First-principles data

[SevenNet-0 (machine-learned potential)] Li2TaNbSe6 (R3): elastic constant C44 = 0.71 GPa, isotropic Poisson ratio (VRH) = 0.411
[EAM (force field)] NiCu3Al (R3m): elastic constant C44 = 21.39 GPa, isotropic Poisson ratio (VRH) = 0.347, speed of sound (longitudinal, polycrystalline) = 4.123 km s⁻¹, shear sound speed (polycrystalline) = 1.996 km s⁻¹, Debye temperature from elastic constants = 287.2 K
[GFN1-xTB (tight binding)] rhombohedral Ga4P2AsSb (R3m, No. 160), on the lattice of In4P2AsSb: elastic constant C44 = 21.43 GPa, isotropic Poisson ratio (VRH) = 0.317, speed of sound (longitudinal, polycrystalline) = 3.295 km s⁻¹, shear sound speed (polycrystalline) = 1.704 km s⁻¹, Debye temperature from elastic constants = 185.7 K
[PET-OMAD-S (machine-learned potential)] tetragonal TaNb2P3 (I4/mmm, No. 139): elastic constant C44 = 14.77 GPa, isotropic Poisson ratio (VRH) = 0.370
[GGA-PBEsol] wurtzite mercury telluride, on the lattice of CdTe (remark: doubtful): elastic constant C44 = 11.05 GPa, isotropic Poisson ratio (VRH) = 0.369, speed of sound (longitudinal, polycrystalline) = 2.768 km s⁻¹, shear sound speed (polycrystalline) = 1.259 km s⁻¹, Debye temperature from elastic constants = 130.2 K; vs measured: unstrained HgTe (F-43m): Poisson's ratio = 0.344 (isotropic average of measured elastic constants), longitudinal speed of sound = 2.76 km/s (298 K), Debye temperature = 141 K (from elastic constants, from ultrasonic elastic constants)
[rigid-ion Morse (force field)] rhombohedral zinc metastannate (R32, No. 155), started as R32: elastic constant C44 = 74.50 GPa, isotropic Poisson ratio (VRH) = 0.296, speed of sound (longitudinal, polycrystalline) = 6.139 km s⁻¹, shear sound speed (polycrystalline) = 3.306 km s⁻¹, Debye temperature from elastic constants = 491.9 K
[GGA-PBEsol] cubic ruthenium (Fm-3m, No. 225): elastic constant C44 = 277.2 GPa, isotropic Poisson ratio (VRH) = 0.246, speed of sound (longitudinal, polycrystalline) = 7.052 km s⁻¹, shear sound speed (polycrystalline) = 4.091 km s⁻¹, Debye temperature from elastic constants = 569.4 K; vs measured: Ru (P63/mmc): longitudinal speed of sound = 6530 m/s, or 6.53 km/s; Ru (hcp, P63/mmc): Poisson's ratio = 0.25 (298 K, annealed), transverse speed of sound = 3740 m/s; Ru (hexagonal, P63/mmc): Debye temperature = 600 K (approximate)
[PET-OMat-S (machine-learned potential)] tetragonal Cu4CdCaSn2S8 (P-42m, No. 111): elastic constant C44 = 16.26 GPa
[r²SCAN] cubic gold (Fm-3m, No. 225): elastic constant C44 = 25.75 GPa; vs measured: C44 = 42 GPa (cubic, single crystal, 296.5 K)
[MACE-MPA-0 (machine-learned potential)] tetragonal PtGe3Se3Te (P4/mmm, No. 123): elastic constant C44 = 18.60 GPa, isotropic Poisson ratio (VRH) = 0.294, speed of sound (longitudinal, polycrystalline) = 4.022 km s⁻¹, shear sound speed (polycrystalline) = 2.173 km s⁻¹, Debye temperature from elastic constants = 256.6 K
[GGA-PBE] hexagonal SnGe (P63mc, No. 186): elastic constant C44 = 23.56 GPa, isotropic Poisson ratio (VRH) = 0.241, empirically predicted hardness H_V = 4.335 GPa, speed of sound (longitudinal, polycrystalline) = 3.983 km s⁻¹, shear sound speed (polycrystalline) = 2.326 km s⁻¹, Debye temperature from elastic constants = 247.4 K
[PBE+D3(BJ)] trigonal Nb2S3Se (P3m1, No. 156): elastic constant C44 = 3.59 GPa, isotropic Poisson ratio (VRH) = 0.330
[MACE-MPA-0 (machine-learned potential)] CaAgAs (P63/mmc), on the lattice of SrAgAs: elastic constant C44 = 13.36 GPa, isotropic Poisson ratio (VRH) = 0.279, speed of sound (longitudinal, polycrystalline) = 3.304 km s⁻¹, shear sound speed (polycrystalline) = 1.830 km s⁻¹, Debye temperature from elastic constants = 206.2 K; vs measured: unstrained CaAgAs (P-62m): Debye temperature = 278 K (single crystal, calorimetric, low-temperature Cp/T fit with T^3 and T^5 terms)
[PET-MAD-S 1.6 (machine-learned potential)] w-boron nitride (P63mc, No. 186): elastic constant C44 = 317.2 GPa, isotropic Poisson ratio (VRH) = 0.115, empirically predicted hardness H_V = 56.92 GPa, speed of sound (longitudinal, polycrystalline) = 15.74 km s⁻¹, shear sound speed (polycrystalline) = 10.38 km s⁻¹, Debye temperature from elastic constants = 1873 K; vs measured: Knoop hardness = 33.3 GPa (Knoop microhardness), longitudinal speed of sound = 16000 m/s (wurtzite, orientational average, inelastic X-ray scattering), transverse speed of sound = 11450 m/s (wurtzite, orientational average, inelastic X-ray scattering), Debye temperature = 1460 K (w-BN (wurtzite)); BN (cubic, F-43m): Poisson's ratio = 0.12 (polycrystal, 298 K)
[MACE-MPA-0 (machine-learned potential)] tetragonal HfSi2Ge3 (I-4m2, No. 119) (remark: doubtful: it relaxed to a cell whose proportions differ from the given one's by over 8%): elastic constant C44 = 5.12 GPa
[PET-OMAD-S (machine-learned potential)] rhombohedral GaAl3Sb2As2 (R3m, No. 160): elastic constant C44 = 27.77 GPa, isotropic Poisson ratio (VRH) = 0.268, empirically predicted hardness H_V = 4.597 GPa, speed of sound (longitudinal, polycrystalline) = 4.698 km s⁻¹, shear sound speed (polycrystalline) = 2.644 km s⁻¹, Debye temperature from elastic constants = 295.9 K
[MACE-MPA-0 (machine-learned potential)] tetragonal lutetium tantalate (I-4m2, No. 119), on the lattice of ScTaO4: elastic constant C44 = 20.98 GPa, isotropic Poisson ratio (VRH) = 0.401, speed of sound (longitudinal, polycrystalline) = 5.728 km s⁻¹, shear sound speed (polycrystalline) = 2.331 km s⁻¹, Debye temperature from elastic constants = 329.9 K
[SevenNet-0+D3(BJ) (machine-learned potential)] rhombohedral Cs2CdTe2O6 (R-3m, No. 166): elastic constant C44 = 10.80 GPa, isotropic Poisson ratio (VRH) = 0.329, speed of sound (longitudinal, polycrystalline) = 3.426 km s⁻¹, shear sound speed (polycrystalline) = 1.731 km s⁻¹, Debye temperature from elastic constants = 212.0 K
[GGA-PBEsol] Pd (Fm-3m): elastic constant C44 = 76.34 GPa, isotropic Poisson ratio (VRH) = 0.380, speed of sound (longitudinal, polycrystalline) = 4.755 km s⁻¹, shear sound speed (polycrystalline) = 2.094 km s⁻¹, Debye temperature from elastic constants = 288.3 K; vs measured: C44 = 71.2 GPa (0 K, low-temperature limit), Poisson's ratio = 0.39 (fcc), longitudinal speed of sound = 4540 m/s, or 4.54 km/s (fcc, 293 K), transverse speed of sound = 1900 m/s, or 1.9 km/s (fcc), Debye temperature = 274 K (bulk value)
[PET-OMat-S (machine-learned potential)] hexagonal HfZrN2 (P-6m2, No. 187): elastic constant C44 = 113.8 GPa, isotropic Poisson ratio (VRH) = 0.252, speed of sound (longitudinal, polycrystalline) = 6.406 km s⁻¹, shear sound speed (polycrystalline) = 3.686 km s⁻¹, Debye temperature from elastic constants = 533.3 K
[GGA-PBEsol] CdHgZnSe3 (P3m1) (remark: doubtful): elastic constant C44 = 15.38 GPa, isotropic Poisson ratio (VRH) = 0.363, speed of sound (longitudinal, polycrystalline) = 3.456 km s⁻¹, shear sound speed (polycrystalline) = 1.601 km s⁻¹, Debye temperature from elastic constants = 180.1 K
[PET-MAD-S 1.6 (machine-learned potential)] tetragonal Ga3AlP4 (P-4m2, No. 115): elastic constant C44 = 63.52 GPa, isotropic Poisson ratio (VRH) = 0.243, empirically predicted hardness H_V = 7.376 GPa, speed of sound (longitudinal, polycrystalline) = 6.251 km s⁻¹, shear sound speed (polycrystalline) = 3.643 km s⁻¹, Debye temperature from elastic constants = 441.0 K
[PET-OMat-S (machine-learned potential)] hexagonal TiCo6Ge3Si3 (P-6m2, No. 187): elastic constant C44 = 103.5 GPa, isotropic Poisson ratio (VRH) = 0.243, speed of sound (longitudinal, polycrystalline) = 6.799 km s⁻¹, shear sound speed (polycrystalline) = 3.960 km s⁻¹, Debye temperature from elastic constants = 566.1 K
[r²SCAN] cubic Li3Cd (Fm-3m, No. 225): elastic constant C44 = 19.37 GPa, isotropic Poisson ratio (VRH) = 0.338
[PET-OMat-S (machine-learned potential)] tetragonal In2AlP3 (I-4m2, No. 119), on the lattice of In2AlAs3: elastic constant C44 = 40.71 GPa, isotropic Poisson ratio (VRH) = 0.149, speed of sound (longitudinal, polycrystalline) = 4.775 km s⁻¹, shear sound speed (polycrystalline) = 3.066 km s⁻¹, Debye temperature from elastic constants = 332.5 K
[PET-OMAD-S+D3(BJ) (machine-learned potential)] ScInAl2N4 (P-42m): elastic constant C44 = 84.30 GPa, isotropic Poisson ratio (VRH) = 0.318, speed of sound (longitudinal, polycrystalline) = 7.633 km s⁻¹, shear sound speed (polycrystalline) = 3.941 km s⁻¹, Debye temperature from elastic constants = 569.5 K
[GGA-PBEsol] hexagonal YGaO3 (P63cm, No. 185), on the lattice of ScGaO3: elastic constant C44 = 106.4 GPa, isotropic Poisson ratio (VRH) = 0.361, speed of sound (longitudinal, polycrystalline) = 7.691 km s⁻¹, shear sound speed (polycrystalline) = 3.587 km s⁻¹, Debye temperature from elastic constants = 543.7 K
[MACE-MPA-0 (machine-learned potential)] hexagonal CrSn2 (P6422, No. 181) (remark: not the ground state): elastic constant C44 = 9.70 GPa
[SevenNet-l3i5+D3(BJ) (machine-learned potential)] tetragonal CaBaSn2O6 (P4/mmm, No. 123): elastic constant C44 = 69.84 GPa, isotropic Poisson ratio (VRH) = 0.260, speed of sound (longitudinal, polycrystalline) = 6.522 km s⁻¹, shear sound speed (polycrystalline) = 3.714 km s⁻¹, Debye temperature from elastic constants = 512.4 K
[SevenNet-l3i5+D3(BJ) (machine-learned potential)] rhombohedral CdZn4S5 (R3m, No. 160): elastic constant C44 = 20.29 GPa
[MACE-MPA-0 (machine-learned potential)] rhombohedral In3ScO6 (R3, No. 146): elastic constant C44 = 63.55 GPa
[GFN1-xTB (tight binding)] hexagonal diamond tin (P63/mmc, No. 194): elastic constant C44 = 17.71 GPa, isotropic Poisson ratio (VRH) = 0.340, empirically predicted hardness H_V = 3.117 GPa, speed of sound (longitudinal, polycrystalline) = 3.865 km s⁻¹, shear sound speed (polycrystalline) = 1.901 km s⁻¹, Debye temperature from elastic constants = 195.2 K; vs measured: Sn (I41/amd): Vickers hardness = 5 kgf/mm² (typical value), longitudinal speed of sound = 3.43 km/s, transverse speed of sound = 1594 m/s (293 K), Debye temperature = 200 K (calorimetric, limit T to 0 K); Sn (tetragonal, I41/amd): Poisson's ratio = 0.33 (298 K)